B3PW91 gives Cl2HgO2Sr2 [#12] (biaxial ε_∥ = -0.5%, (001) plane) a calculated minimum direct band gap of 5.662 eV.

PBEsol gives Al4BN5 [#160] a calculated minimum direct band gap of 3.714 eV.

Experiment gives unstrained HfO2 (monoclinic, P21/c) a smallest direct gap of 5.61 eV (powder, 300 K, diffuse reflectance). HSE06 gives HfO2 [Pbcn] (on the lattice of TiO2) a calculated minimum direct band gap of 6.504 eV.

Experiment gives AlGa2N3 (alloy, P63mc) a band gap of 4.09 eV (film, photoluminescence peak). B1WC predicts that AlGa2N3 [#156] (at 10 GPa) has a calculated minimum direct band gap of 3.874 eV.

HSE06 predicts that F6PbZn [#148] has a calculated minimum direct band gap of 4.190 eV.

r2SCAN predicts that Ag2CdGeSeTe3 [#8] (remark: doubtful: the gap is so narrow that the bands may be crossed or inverted) has a calculated minimum direct band gap of 0.168 eV.

PBEsol predicts that C4HfSi3 [#115] has a calculated minimum direct band gap of 0.839 eV.

HSE06 predicts that BeHgS3Zn [#44] has a calculated minimum direct band gap of 2.340 eV.

HSEsol predicts that HfPtS6Zr [#156] has a calculated minimum direct band gap of 1.922 eV.

PBEsol+U predicts that AgBa2BrO2 [#166] has a calculated minimum direct band gap of 2.797 eV.

DD-r2SCANH gives zinc carbodiimide (ZnCN2) [#122] (-1.5% uniaxial deformation along [110]) a calculated minimum direct band gap of 6.517 eV.

mBEEF predicts that C2CuNa [#123] has a calculated minimum direct band gap of 1.525 eV.